Compound  Space group  Functional  V/N [A^3/atom]  measured
C5H6ClNO4S2  P21/c  r2SCAN+rVV10  11.9  volume 12.52 Å³/atom (173 K, diffraction)
Nb6C2N  P-3m1  r²SCAN  13.8  -
La3Ca  R-3m, rhombohedral  r²SCAN  39.3  -
In3AuPt2Sc3  P-62m, hexagonal  r²SCAN  19.6  -
BaPdPtGa  R3m  r²SCAN  23.6  -
Co2GaGe  Fm-3m  r²SCAN  11.8  -
CaRh4B  P6/mmm  r²SCAN  15.1  -
SnLaBa2Se5  Cmc21, orthorhombic  r2SCAN+rVV10  31.4  -
Ti3CSe3  P21/m, monoclinic  r²SCAN  17.1  -
Cs2PuI2Cl4  C2/m  r2SCAN+U  39.6  -
Pb2Cs3P7O21  P-1, triclinic  r²SCAN  16.4  volume 16.29 Å³/atom (diffraction)
BaZnO2  R-3m  r²SCAN  22.2  BaZnO2 (P3121): volume 16.84 Å³/atom (diffraction)
Y2Zr  C2/m  r²SCAN  29.6  -
MnZn2CsI8  R-3, rhombohedral  r2SCAN+U+rVV10  37.2  -
RuCuKF6  C2, monoclinic  r²SCAN  15.9  -
Am2LiFrO4  Cmcm, orthorhombic  r²SCAN  16.7  -